First-principles data

| Formula | Space group | System | Theory | Result | experimental value |
|---|---|---|---|---|---|
| Y2BiO2 | I4/mmm | C_{i}^{0} defect, under -0.75% of biaxial strain in the (001) plane (on the ordered crystal's own axes), 25-atom cell | PBE | density of states within about 0.4 eV of the Fermi level 0.233 states/eV per atom | - |
| CsCl-type TiFe | - | - | AM05 | density of states within about 0.4 eV of the Fermi level 0.446 states/eV per atom | - |
| iridium (Ir) | - | - | PBEsol | density of states within about 0.4 eV of the Fermi level 0.942 states/eV per atom; Drude plasma energy (mean over directions) 10.69 eV; resistivity times mean free path, ρλ (mean over directions) 3.679 10⁻¹⁶ Ω m² | Ir (Fm-3m): product of resistivity and mean free path 3.8 10⁻¹⁶ Ω m² (film, 295 K, by Fuchs' model, Fuchs-Sondheimer fit of resistivity against thickness) |
| iron(II) chromite (FeCr2O4) | Fd-3m | V_{Fe}^{0} defect, 28-atom cell | r2SCAN+rVV10 | density of states within about 0.4 eV of the Fermi level 0.178 states/eV per atom; spin polarisation near the Fermi level 100 %; net spin moment of the cell 10 μB; largest spin moment on one atom 3.553 μB | - |
| Y2C2IBr | - | freestanding sheet | PBEsol | density of states within about 0.4 eV of the Fermi level 0.269 states/eV per atom | - |
| Fe2Co3Ni3 | Pmmm | - | PBE | density of states within about 0.4 eV of the Fermi level 0.875 states/eV per atom; spin polarisation near the Fermi level -51.81 %; shear modulus (Hill average) 95.64 GPa; Young's modulus (Hill average) 246.8 GPa; largest spin moment on one atom 2.737 μB | - |
| Sr2TiNbO6 | I4/m | - | SCAN | density of states within about 0.4 eV of the Fermi level 0.220 states/eV per atom | - |
| ScAgSn | P31m | In_{Sn} defect (next to 6 Ag and 3 Sc), 1 in 9 | r2SCAN | density of states within about 0.4 eV of the Fermi level 0.292 states/eV per atom | - |
| LiNiZn2 | Fm-3m | W_{Li} defect, 12.5% W | LDA | density of states within about 0.4 eV of the Fermi level 0.448 states/eV per atom | - |
| GeSi5C2 | Pmm2 | - | PBE | density of states within about 0.4 eV of the Fermi level 0.108 states/eV per atom | - |
| Ti4Si3Ge | Fmmm | Al substituting for Ge, 1 in 4 | r2SCAN | density of states within about 0.4 eV of the Fermi level 0.550 states/eV per atom | - |
| Hf2ZrTiN4 | Pmmm | - | PBEsol | density of states within about 0.4 eV of the Fermi level 0.339 states/eV per atom | - |